DFT results

formula, space group, method, r2SCAN gap without the coupling [eV], lab value
(H3O)4(SO4)2·9H2O, #8, r²SCAN, 6.02, -
CsKNbSe2S, #12, r²SCAN, 1.06, -
C4H11NO3S, #14, r²SCAN, 6.35, -
barium mercury tin sulfide (BaHgSnS4), #40, r²SCAN, 2.34, band gap = 2.77 eV (powder)
calcium vanadium oxide (Ca2V2O7), #12, r²SCAN, 3.61, "Ca2V2O7 (P-1): band gap = 2.67 eV (powder, UV-visible absorption edge)"
calcium lanthanum gold selenide (CaLaAuSe3), #63, r²SCAN, 1.54, -
Ba2Sr2Bi2S, I4/mmm, r²SCAN, 0.89, -
barium silver gold oxide (Ba4AgAuO6), #63, r²SCAN, 2.22, -
ZrSeS, #186, r²SCAN, 1.00, "ZrSeS (P-3m1): band gap = 1.46 eV (single crystal, n-type, approximate)"
PdGeS3, #36, r²SCAN, 0.80, -
Ba2AlSbTe5, #62, r²SCAN, 1.74, -
cesium actinium sulfide (CsAcS2), #166, r²SCAN, 3.02, -
Sb2TeSe2, #166, r²SCAN, 0.52, -
Pb2Sb2Te5, P-3m1, r²SCAN, 0.56, -
PaOBr3, #12, r²SCAN, 2.06, -
hafnium tungsten oxide (HfW2O8), #164, r²SCAN, 4.26, -
CsLuF4, Cmcm, r²SCAN, 6.29, -
RbNpO4, P21/c, r²SCAN, 1.47, -
PdSi3P4, I-42m, r²SCAN, 0.46, -
SrSnSi3O9, #188, r²SCAN, 4.57, -
Li6VO5Cl, #216, r²SCAN, 3.76, -
AlPSe4, #15, r²SCAN, 1.66, -
C12H9Br2NO2S, #2, r²SCAN, 3.46, -
potassium barium lanthanum bromide (KBaLaBr6), #163, r²SCAN, 4.39, -
Zn6O(BO3)3(OH), #161, r²SCAN, 3.36, -
cesium mercury bromide (CsHgBr3), #15, r²SCAN, 1.50, "CsHgBr3 (trigonal noncentrosymmetric, P32): band gap = 3.0 eV (powder, UV-vis diffuse reflectance)"
lead tin fluoride (Pb2SnF8), #12, r²SCAN, 4.59, -
K2InCl4F, #123, r²SCAN, 4.05, -
ordered BaBr0.5Cl1.5, #115, r²SCAN, 5.68, -
calcium hafnium sulfide (Ca2HfS4), #55, r²SCAN, 1.79, -
barium chromium oxide (Ba2CrO5), #107, r²SCAN, 1.34, -
Zn4As2Se, #63, r²SCAN, 0.69, -